PBE+D3(BJ) gives Au2AgIn2 [P3m1] a lattice parameter along the a axis of 3.046 Å, a lattice parameter c of 25.19 Å, a D_calc of 12.00 g/cm3, an average distance from each atom to its closest neighbor of 2.948 Å, a shortest Au–X distance (X in the first shell) of 2.848 Å and a distance from gold to the furthest atom in its first coordination sphere of 3.067 Å.
As measured, unstrained CsBr (CsCl type, Pm-3m) has a band gap of 7.3 eV (mostly low-temperature values). DFT-HSE06 gives CsBr [Fm-3m] (in the unit cell of CsCl) a calculated energy gap of 5.69 eV.
DFT-PBE gives Y2NiGa8 [P4/mmm] an E_f of -0.49 eV atom⁻¹.
DFT-PBE predicts that Mg4Ge2SnSiN8 [P1] (strained +2.25% in shear between [001] and [100]) has an energy difference ΔE with respect to the unstrained lattice of 1.682 meV atom⁻¹ and a shear stress τ of 1.955 GPa.
PW91 predicts that La2FeSiO6 [P-1] (remark: not the ground state) has a net spin moment of 0.40 μB/atom.
DFT-PBEsol gives NaCl-type NaI a conduction-band effective mass of 0.28 m_e.
In experiments on unstrained InF3 (R-3c), the band gap is 8.2 eV. HSE06@PBE predicts that InF3 [Pm-3m] (-2% biaxial strain in the (110) plane) has a calculated minimum direct band gap of 6.475 eV.
DFT-PBEsol gives CuGaSSe [I212121] a conduction-band effective mass of 0.07 m_e.
PET-MAD-S 1.6+D3(BJ) (machine-learned potential) gives W3MoS6Se2 [Imm2] a Voigt–Reuss–Hill shear modulus of 30.60 GPa, an isotropic Young's modulus in the Voigt–Reuss–Hill (VRH) scheme of 76.97 GPa and a ν (Hill average) of 0.258.
DFT-PBE gives NaAg2SbS4 [I-42m] (pressurized to 4 GPa) a ΔV/V0 of -8.938 %.
DFT-PBEsol gives HfZrS4 [P-3m1] a harmonic average of the effective mass of holes over crystal directions of 0.630 m_e.
DFT-PBE gives Pb2HfTiO6 [P4mm] ((001)-plane biaxial strain: +1.6%) a lattice parameter along the a axis of 4.093 Å, a lattice parameter c of 8.279 Å, a D_calc of 8.820 g/cm3, an average distance from each atom to its closest neighbor of 2.096 Å, a shortest O–X distance (X in the first shell) of 1.802 Å and a distance from oxygen to the furthest atom in its first coordination sphere of 2.075 Å.
When MgZnO2 (alloy, P63mc) is measured, the band gap is 4.5 eV (film). DFT-r2SCAN gives MgZnO2 [R-3m] (-4.5% biaxial strain parallel to (0001), zero out-of-plane strain) a calculated energy gap of 3.93 eV.
DFT-PBE gives In4As3P [P-43m] ((001)-plane biaxial strain: +2.4%) a calculated energy gap of 0.00 eV.
DFT-PBE gives MgZn3O4 [P3m1] (-2% [0001] uniaxial strain) an energy difference ΔE with respect to the unstrained lattice of 1.936 meV atom⁻¹ and a uniaxial tensile stress (negative in compression) of -2.259 GPa.
PET-OMAD-S+D3(BJ) (machine-learned potential) predicts that KCuZrS3 [Cmcm] has an E_f of -1.43 eV atom⁻¹.
DFT-PBE predicts that a sheet of HfSe2 has an average in-plane Young's modulus Y2D of 66.72 N/m.
DFT-PBE gives ZnNiTi2O6 [R3] a maximum local spin moment of 1.535 μ_B.
DFT-PBEsol gives In3AlGaAs5 [Cm] (+1% uniaxial strain along [010], other dimensions held) an energy difference ΔE with respect to the unstrained lattice of 0.860 meV atom⁻¹ and a uniaxial tensile stress (negative in compression) of 1.057 GPa.
DFT (LDA) gives Ge4SnS3Te2 [I4mm] an E_f of -0.22 eV atom⁻¹.
DFT-HSE06 gives a nanosheet of SnGeSe2 a calculated minimum direct band gap of 1.652 eV.
PBE+D3(BJ) gives InAlSb2 [P-4m2] a conduction-band effective mass of 0.04 m_e.
As measured, InP (F-43m) has a shear modulus of 34 GPa, a Young's modulus of 95 GPa (polycrystal) and a Poisson's ratio of 0.36. PET-OMAD-S (machine-learned potential) predicts that rock-salt InP has a Voigt–Reuss–Hill shear modulus of 37.85 GPa, an isotropic Young's modulus in the Voigt–Reuss–Hill (VRH) scheme of 98.11 GPa, an elastic stiffness constant C11 of 171.4 GPa, an elastic stiffness constant C12 of 34.64 GPa, an elastic stiffness constant C44 of 24.91 GPa and a ν (Hill average) of 0.296.
DFT-PBE predicts that ReMoO6 [P4/mmm] (-2% biaxial strain in the (001) plane) has a V/N of 13.2 Å3/atom.